Tm3AlO6 (Cmc21)
functional: a fit to the RPA's screening (on r2SCAN's bands)
screening parameter: 1.42 Å⁻¹

As₇P (R3m)
functional: r2SCAN+D4
exfoliation energy per unit area: 12.8 meV Å⁻²
exfoliation energy without dispersion correction: -1.1 meV Å⁻²

RuOsTe4 (P2/m)
functional: HSE06
computed smallest direct gap: 1.57 eV
bandgap calculated with spin–orbit coupling (SOC): 1.00 eV

Y₂Ir₆Si (Fm3̄m)
functional: r²SCAN
ρ: 15.03 g/cm^3
formation energy with respect to competing phases: 136 meV per atom
energy of cohesion: 6.85 eV atom⁻¹
total DOS at the Fermi energy: 0.48 per eV per atom

CaMgS₂ (Fd3̄m)
functional: r2SCAN+rVV10
remark: no self-trapped carrier was found
EST (hole): 0.00 eV

Ti₃Pd₂AuBN₂ (P2/m)
functional: r²SCAN
magnetization M: 0.00 μB per atom

Ba2ZrTiO6 (Fm-3m)
functional: HSE06
computed smallest direct gap: 3.90 eV
bandgap calculated with spin–orbit coupling (SOC): 3.88 eV
ρ: 6.23 g/cm^3
formation energy with respect to competing phases: 1 meV per atom
experiment: Ba2ZrTiO6 (alloy, Pm-3m): band gap 3.3 eV (diffuse reflectance)

Y₂Ni₂Cd (P4/mbm)
functional: PBEsol
B0: 88 GPa

Cs₂Mg₂₅H₅₂ (C2/m)
functional: r2SCAN+rVV10
average volume per atom: 11.0 Å3/atom

Ba₂Cu₂ThS₅ (C2/m)
functional: DD-r2SCANH with spin-orbit coupling
excess of the smallest direct bandgap over the fundamental bandgap at the DD-r2SCANH level: 0.10 eV

Ta₄BTe₈ (Pbam)
functional: r²SCAN
ΔHf: -0.47 eV atom⁻¹

Sr₂CoN₂ (I4/mmm)
functional: r²SCAN
G: 42 GPa
modulus of elasticity: 106 GPa

Ba3Sc2Cr2As2O5 (I4/mmm)
functional: r²SCAN
G: 45 GPa
modulus of elasticity: 116 GPa

Li4In6Se11 (C2), As on Se's site
functional: the study of a defect (r2SCAN+rVV10, along one configuration coordinate)
width of the acceptor-related luminescence band at room temperature: 0.33 eV
defect electron-phonon coupling strength (Huang-Rhys S): 14.9

K₃InAs₂ (Ibam)
functional: HSE06
computed smallest direct gap: 1.30 eV
bandgap calculated with spin–orbit coupling (SOC): 1.23 eV

AgHg (Pmma)
functional: PBEsol
computed band gap: 0.00 eV